When PbZnTe2 (P-4m2) (at the lattice parameters of HgZnTe2) is calculated with WC (remark: doubtful: the gap is so narrow that the bands may be crossed or inverted), the calculated bandgap energy is 0.07 eV.

When La2Rh2Au (P2/m) is calculated with DFT-PBEsol, the calculated bandgap energy is 0.00 eV.

When In2SSe2 (Cm) is calculated with HSE12s, the calculated bandgap energy is 1.88 eV.

We ran DFT-HSE06 on orthorhombic YInO3 (biaxially strained by +1.5% in the (001) plane) and found that its calculated bandgap energy is 4.17 eV. Experimentally, unstrained YInO3 (P63cm) has a band gap of 3.8 eV (powder, diffuse reflectance edge).

When Cd4MnSe2Te3 (Imm2) is calculated with DFT-HSE06 (remark: not the ground state), the calculated bandgap energy is 1.26 eV.

When In3SbSeS (Cmcm) is calculated with DFT-HSE06, the calculated bandgap energy is 0.00 eV.

We ran rVV10 on WVS3Se (P3m1) (+1% biaxial strain in the (0001) plane) and found that its calculated bandgap energy is 0.00 eV.

We ran DSH on CsTiO6Br (P312) and found that its calculated bandgap energy is 4.60 eV.

When TaTiN2 (Cmc21) is calculated with DFT-r2SCAN, the calculated bandgap energy is 0.00 eV.

We ran r2SCAN50 on In6NP4As (P3m1) (at a pressure of 0.5 GPa) and found that its calculated bandgap energy is 1.97 eV.

We ran rev-vdW-DF2 on BeCdGe2As4 (I-4) (-1% uniaxial strain parallel to [001]) and found that its calculated bandgap energy is 0.35 eV.

We ran DFT-HSE06 on CdZn3Te3Se (Pmm2) and found that its calculated bandgap energy is 1.60 eV.

When GaSnSb (P-3m1) is calculated with LAK, the calculated bandgap energy is 0.00 eV.

We ran r2SCAN+SOC on Zn4SnTe5 (I4/mmm) and found that its calculated bandgap energy is 0.00 eV.

We ran GLLB-SC on GaAsS4 (I-4) and found that its calculated bandgap energy is 3.24 eV.

We ran evGW@r2SCAN on Sb2SnSe5 (P1) (biaxially strained by -0.8% in the (001) plane) and found that its calculated bandgap energy is 2.57 eV.